DFT results

Within DFT (r2SCAN), Ba4Mn3N6 (space group Pbcn, #60) is found to have a density ρ of 5.92 g/cc, an energy relative to the most stable decomposition products of -24 meV atom⁻¹ and a cohesion energy of 4.41 eV atom⁻¹. Experiment gives Ba4Mn3N6 (Pbcn) a density of 5.94 g/cm³ (298 K, X-ray density, synchrotron powder XRD).
Within DFT (r2SCAN), NaLuO2 (space group R-3m, #166) is found to have a formation energy per atom of -3.06 eV atom⁻¹.
Within r2SCAN+U, NbV3O4 (space group P2, #3) is found to have a formation energy per atom of -1.95 eV atom⁻¹.
Within hybrid DFT (HSE06), NaBiTc2O6 (space group R32, #155) is found to have a cell volume per atom of 11.7 Å³/atom.
La2NiCoO6 (space group R-3, #148) (transition: Curie) was studied in PBE force theorem, where its θCW (magnetic force theorem) equals 269 K.
Within hybrid DFT (HSE06), Cd3Sb2 (space group P21/m, #11) is found to have a theoretical bandgap of 0.28 eV.
Within DFT (r2SCAN), Fe6NiInH2 (space group Fm-3m, #225) is found to have a cell volume per atom of 10.5 Å³/atom.
Within rev-vdW-DF2, CsScI3 (space group P63/mmc, #194) is found to have an energy required to liberate iodine as a solid of 1.83 eV per I atom.
LiBaBi (space group P63/mmc, #194) was studied in r2SCAN+rVV10, where its theoretical bandgap equals 0.92 eV.
Within r2SCAN+rVV10, POBrF2 (space group Pnma, #62) is found to have a magnetization M of 0.00 μB per atom.
NaMnCrF6 (space group P-421m, #113) was studied in r2SCAN+U, where its cell volume per atom equals 12.6 Å³/atom. In experiments on NaMnCrF6 (P321), the volume is 12.98 Å³/atom (diffraction).
CrAsTe3 (space group C2/m, #12) was studied in r2SCAN+rVV10, where its formation energy per atom equals -0.24 eV atom⁻¹.
Na2MnFeH6 (space group R3m, #160) was studied in DFT (PBE), where its density ρ equals 2.73 g/cc, its energy relative to the most stable decomposition products equals 87 meV atom⁻¹ and its cohesion energy equals 2.48 eV atom⁻¹.
BaSbO2(OH)3 (space group P-1, #2) was studied in r2SCAN+rVV10, where its density ρ equals 5.07 g/cc, its energy relative to the most stable decomposition products equals 6 meV atom⁻¹ and its cohesion energy equals 4.41 eV atom⁻¹.
NaTlSn2 (space group C2221) was studied in DFT (r2SCAN), where its magnetization M equals 0.00 μB per atom.
Within DFT (r2SCAN), Mg2CO4 (space group Fd-3m, #227) is found to have a magnetization M of 0.00 μB per atom.
Within r2SCAN+U, Ba5FeCr2O8 (space group Pmmm) is found to have a largest site-resolved magnetic moment of 3.39 μB, a net magnetization of 0.00 T and an energy by which FM order is favored over the best competing order of -125 meV per magnetic atom.
Within r2SCAN+rVV10, Fe2RuCl6 (space group C2/m) is found to have an energy by which FM order is favored over the best competing order of -1.7 meV per magnetic atom.
Mn2Fe6O11 (space group P1, #1) was studied in r2SCAN+rVV10, where its energy of the FM state above the lowest magnetic order (collinear or noncollinear) equals 248 meV per magnetic atom.
Within the RPA on formation and cohesion (on PBEsol's orbitals), ScAuSi (space group P-6m2) is found to have a cohesive energy in the random-phase approximation of 4.47 eV atom⁻¹ and a formation energy from exact exchange plus RPA correlation (EXX+RPA) of -0.74 eV atom⁻¹.
Within DFT (r2SCAN), ZrTi2Sn (space group P42/mmc, #131) (no spin) is found to have a cell volume per atom of 19.4 Å³/atom.
Within DFT (r2SCAN), YScF6 (space group P-1, #2) is found to have a formation energy per atom of -4.31 eV atom⁻¹.
CuCr2Se2SCl (space group P41, #76) was studied in DFT (r2SCAN), where its cell volume per atom equals 19.3 Å³/atom.
GeAs2Te4 (space group R-3m, #166) was studied in vdW-DF3-opt2, where its density ρ equals 6.28 g/cc and its energy relative to the most stable decomposition products equals 5 meV atom⁻¹. Experimentally, it has a density of 6.26 g/cm³ (trigonal, X-ray density).
LiZnHB2O5 (space group P1, #1) was studied in hybrid DFT (HSE06), where its theoretical direct band gap equals 6.24 eV, its density ρ equals 2.85 g/cc and its energy relative to the most stable decomposition products equals 24 meV atom⁻¹.
BaNiSi2O6 (space group C2/c, #15) was studied in r2SCAN+U, where its density ρ equals 4.74 g/cc and its energy relative to the most stable decomposition products equals 41 meV atom⁻¹.
Within DFT (r2SCAN), RbRh2Sb2 (space group I4/mmm, #139) is found to have a formation energy per atom of -0.56 eV atom⁻¹.
Bi2O3 (space group P-3m1, #164) was studied in r2SCAN+rVV10, where its magnetization M equals 0.00 μB per atom.
Within DFT (r2SCAN), Ti2Ta (space group P6/mmm, #191) is found to have a largest site-resolved magnetic moment of 0.74 μB, a net magnetization of 0.00 T, a magnitude of the spin polarisation of the Fermi-level density of states of 0.0 % and an energy by which FM order is favored over the best competing order of -31.9 meV per magnetic atom.
Within DFT (r2SCAN), Ba2LuNbO6 (space group P21/c, #14) is found to have a cell volume per atom of 14.9 Å³/atom.
Within DFT (r2SCAN), CeNi2B2C (space group I4/mmm) is found to have a theoretical bandgap of 0.00 eV. When it is measured, the band gap is 0 eV (LuNi2B2C type, a metal, no gap).
Within r2SCANh, CuCoO3 (space group R32) is found to have a theoretical bandgap of 1.39 eV.